| Crystal | Symmetry | Case | Method | Remark | Result | experiment |
|---|---|---|---|---|---|---|
| triclinic Mo11RuSi24 | P1 | (110) slab | r2SCAN | - | surface energy σ 1.81 J/m² | - |
| rhombohedral Ba3Ru2O9 | R-3c | - | r2SCAN | - | formation energy -2.04 eV/atom | - |
| Mn3CoP4 | Pm | - | r2SCAN | - | shear modulus G 119 GPa; Young's modulus (Y) 270 GPa | - |
| orthorhombic GeSeS | I212121 | (110) slab | r2SCAN | - | surface energy σ 0.42 J/m² | - |
| Ga7AlSe20 | Cm | - | rev-vdW-DF2 | - | cell volume per atom 24.9 Å^3/atom | - |
| triclinic Rh18B11 | P1 | - | r2SCAN | - | calculated VBM–CBM gap 0.00 eV | - |
| TiNbSbO6 | P1 | - | r2SCAN | - | shear modulus G 52 GPa; Young's modulus (Y) 128 GPa | - |
| orthorhombic BaPd2Ga | Pmmn | - | r2SCAN+rVV10 | - | cell volume per atom 23.2 Å^3/atom | - |
| orthorhombic CaY2Ge4O12 | Cmme | - | r2SCAN | - | cell volume per atom 13.4 Å^3/atom | - |
| tetragonal ordered AlSb0.5As0.5 | I-42d | Zn_Al defect | a hydrogen-like model (on r2SCAN+rVV10's band mass) | a hydrogen-like estimate | acceptor energy level EA measured from the top of the valence band 0.04 eV; distance of the deepest charge transition level from the closer band edge 0.04 eV | - |
| rhombohedral Ca7TeBr12 | R-3 | - | r2SCAN+rVV10 | - | bulk modulus K 19 GPa | - |
| Ba8Sr23ZrO32 | P4/mmm | - | PBE0 | - | ρ 5.37 g/cm^3; signed distance to the hull of all other phases (positive above) 101 meV atom⁻¹ | - |
| pyrochlore La2Zr2O7 | - | (110) slab | r2SCAN | - | surface energy σ 1.34 J/m² | - |
| rhombohedral Rb4CdCl6 | R-3c | - | r2SCAN+rVV10 | - | net magnetization 0.00 Bohr magnetons per atom | - |
| AgMgGaSe3 | Cm | - | HSE06 | - | calculated minimum direct band gap 1.31 eV; ρ 4.74 g/cm^3; signed distance to the hull of all other phases (positive above) 26 meV atom⁻¹ | - |
| monoclinic KAg11V12F72 | C2/m | - | HSE06 | - | calculated VBM–CBM gap 2.26 eV | - |
| orthorhombic Zn2AsN3 | Cmc21 | - | a fit to the RPA's screening (on r2SCAN's bands) | - | screening wavenumber 1.43 Å⁻¹ | - |
| Cu2ZnGeTe2S2 | C2 | - | r2SCAN+rVV10 | - | formation energy -0.35 eV/atom | - |
| Sc2ZrN | Immm | (001) surface | r2SCAN+rVV10 | - | surface energy σ 1.55 J/m² | - |
| rhombohedral K5CuSb2 | R-3m | - | r2SCAN+rVV10 | - | cell volume per atom 34.9 Å^3/atom | - |
| tetragonal Li2TeO4 | P4122 | - | r2SCAN | - | cell volume per atom 10.8 Å^3/atom | volume 10.82 Å³/atom (diffraction) |
| triclinic ordered Ca3Fe2Zr1.75Ti0.25SiO12 | P-1 | gap: own, wavelength: 589, thickness: 500 | r2SCAN+U with independent particles and r2SCAN+U's gap, where absorption reaches 1 per μm | - | absorption onset (α = 1 μm⁻¹) 3.24 eV | - |
| tetragonal Fe2NiB | I-4 | - | r2SCAN | - | shear modulus G 96 GPa; Young's modulus (Y) 251 GPa | - |
| orthorhombic ordered Sr0.5Ca0.5Al2O4 | Imm2 | - | r2SCAN | - | cell volume per atom 12.7 Å^3/atom | - |
| monoclinic Pd4B | C2/c | (001) slab | r2SCAN | - | WF 5.01 eV | - |
| orthorhombic Y4AsTe3 | Cmmm | - | r2SCAN | - | calculated VBM–CBM gap 0.00 eV | - |
| ErPdGa2 | Cmcm | (041) surface | r2SCAN | - | WF 3.91 eV | - |
| trigonal CdRe2O8 | P-3m1 | (0001) slab | band alignment in G0W0 (on r2SCAN's bands) | - | G0W0 ionization potential 10.66 eV; electron affinity χ of the lowest-energy surface from G_0W_0 3.59 eV | - |
| orthorhombic C2N2 | Pbca | (001) slab, against: Si | r2SCAN+rVV10 | about 0.5 eV more on a face of like energy | ionisation energy I at the semilocal level 8.95 eV; electron affinity χ from a semilocal functional 4.11 eV | - |
| tetragonal Co2Pt3 | I4/mmm | (105) slab | r2SCAN | - | surface energy σ 1.79 J/m² | - |
| orthorhombic Si2(CN2)N2 | Aea2 | - | HSE06 | - | formation energy -0.69 eV/atom | - |
| ThCuAl2 | Cmcm | - | r2SCAN | - | cell volume per atom 19.9 Å^3/atom | - |